Benchmark for orthorhombic NaClO4 (Cmcm)

Volume
- measured: 13.58 Å³/atom (diffraction)
- calculated, r²SCAN0: 12.99 Å³/atom
- calculated, r²SCAN+rVV10: 12.74 Å³/atom
- calculated, RPBE+D3: 14.35 Å³/atom
- calculated, HSE06: 13.88 Å³/atom
- calculated, optB86b-vdW: 13.37 Å³/atom
- calculated, PBE0: 13.87 Å³/atom
- calculated, vdW-DF-cx: 13.93 Å³/atom
- calculated, MACE-MPA-0 (machine-learned potential): 14.59 Å³/atom
- calculated, PBE: 14.26 Å³/atom
- calculated, PBEsol: 13.48 Å³/atom
- calculated, r2SCAN: 13.19 Å³/atom
- calculated, SCAN: 12.7 Å³/atom
- calculated, PET-OMat-S (machine-learned potential): 14.27 Å³/atom
- calculated, SevenNet-0 (machine-learned potential): 14.2 Å³/atom

Formation energy
- measured: -385.5 kJ/mol, or -0.6659 eV/atom (formation enthalpy, orthorhombic (H0_1), 298 K)
- calculated, optB86b-vdW: -0.659 eV/atom
- calculated, MACE-MPA-0 (machine-learned potential): -0.752 eV/atom
- calculated, r²SCAN+rVV10: -0.712 eV/atom
- calculated, r2SCAN: -0.652 eV/atom
- calculated, PBEsol: -0.688 eV/atom
- calculated, the RPA on formation and cohesion (on r²SCAN's orbitals): -0.57 eV/atom
- calculated, HSE06: -0.555 eV/atom
- calculated, SevenNet-0 (machine-learned potential): -0.603 eV/atom
- calculated, SCAN: -0.709 eV/atom
- calculated, PBE: -0.554 eV/atom
- calculated, PBE0: -0.557 eV/atom
- calculated, vdW-DF-cx: -0.643 eV/atom
- calculated, r²SCAN0: -0.624 eV/atom

Density
- measured: 2.5 g/cm³ (orthorhombic, single crystal)
- measured: 2.499 g/cm³
- measured: 2.52 g/cm³ (298 K)
- measured: 2.53 g/cm³ (anhydrous)
- calculated, r2SCAN: 2.57 g/cm³
- calculated, vdW-DF-cx: 2.43 g/cm³
- calculated, PBEsol: 2.476 g/cm³
- calculated, r²SCAN+rVV10: 2.66 g/cm³
- calculated, PBE0: 2.44 g/cm³
- calculated, optB86b-vdW: 2.53 g/cm³
- calculated, PBE: 2.34 g/cm³
- calculated, r²SCAN0: 2.61 g/cm³
- calculated, HSE06: 2.44 g/cm³

Static dielectric constant
- measured: 5.4 (293 K)
- measured: 5.76 (298 K, at 1 kHz)
- measured: 5.43 (291 K, at 63 MHz, powder value converted to compact solid, high-frequency powder measurement)
- calculated, PBE: 5.776
- calculated, r2SCAN: 4.87

Cohesive energy
- measured: 2.818 eV per atom
- calculated, r2SCAN: 2.94 eV/atom
- calculated, r²SCAN+rVV10: 3.02 eV/atom
- calculated, PBE: 3.06 eV/atom
- calculated, the RPA on formation and cohesion (on r²SCAN's orbitals): 2.57 eV/atom
- calculated, diffusion Monte Carlo on cohesion (with LDA's fixed nodes): 2.79 eV/atom